Calculated properties

HSE06 hybrid DFT run on Pb2MgF6 in P21 finished: calculated least direct gap = 6.30 eV
HSE06 hybrid DFT run on cubic BaF₂ finished: calculated least direct gap = 8.87 eV [experimental value: smallest direct gap = 11.0 eV (far-UV reflectance)]
HSE06 hybrid DFT run on InKRb₂F₆ in I4/m finished: calculated least direct gap = 7.81 eV
HSEsol run on InLuN₂ in R-3m finished: calculated least direct gap = 2.99 eV, density = 10.42 g/cm³, energy above competing phases = 92 meV/atom
HSE06 hybrid DFT run on Ac₂SrTe₄ in C2/m finished: calculated least direct gap = 2.48 eV
r2SCAN meta-GGA run on AgCdF5 in C2/c finished: calculated least direct gap = 0.46 eV
HSE06 hybrid DFT run on HfOS in R-3m finished: calculated least direct gap = 3.75 eV
HSE06 hybrid DFT run on AuPSe₄ in P4₂/mcm finished: calculated least direct gap = 1.81 eV
HSEsol run on Tl4CdF6 in C2/m finished: calculated least direct gap = 3.50 eV, density = 7.58 g/cm³, energy above competing phases = 56 meV/atom
r²SCANh run on SrH₂ in P6₃/mmc finished: calculated least direct gap = 4.10 eV, density = 3.58 g/cm³, energy above competing phases = 46 meV/atom [experimental value: SrH2 (distorted PbCl2 type, Pnma): density = 3.27 g/cm³]
DFT (PBE) run on ordered Cs₀.₅Rb₀.₅Br in R-3m finished: calculated least direct gap = 4.22 eV
HSE06 hybrid DFT run on Cs2KCl3 in Cmcm finished: calculated least direct gap = 6.08 eV
HSE06 hybrid DFT run on Rb2KP in P63/mmc finished: calculated least direct gap = 0.73 eV, density = 2.59 g/cm³
HSE06 hybrid DFT run on Ba2ZrTiO6 in Fm-3m finished: calculated least direct gap = 3.90 eV, density = 6.23 g/cm³, energy above competing phases = 1 meV/atom
HSE06 hybrid DFT run on RuTiTe in F-43m finished: calculated least direct gap = 1.96 eV
HSE06 hybrid DFT run on La2NiCoO6 in R-3 finished: calculated least direct gap = 2.40 eV, density = 7.20 g/cm³
HSE06 hybrid DFT run on CsBr3 in I4/mcm finished: calculated least direct gap = 3.08 eV
HSE06 hybrid DFT run on NbOF₃ in Imm2 finished: calculated least direct gap = 5.67 eV
HSE06 hybrid DFT run on hexagonal Pr₂O₃ (remark: 4f levels left out) finished: calculated least direct gap = 5.54 eV
HSE06 hybrid DFT run on Ca2PN3 in Cmce finished: calculated least direct gap = 3.94 eV
HSE06 hybrid DFT run on ordered HfCoSb₀.₅As₀.₅ in P-4m2 finished: calculated least direct gap = 1.61 eV
r²SCAN0 run on Si₂O₇S in C2 finished: calculated least direct gap = 8.89 eV, density = 2.29 g/cm³, energy above competing phases = -28 meV/atom
HSE06 hybrid DFT run on ZnNaAs in P6₃/mmc finished: calculated least direct gap = 1.25 eV
r²SCAN+rVV10 run on Mg₂Sr₂LiN₃ in R-3m finished: calculated least direct gap = 0.47 eV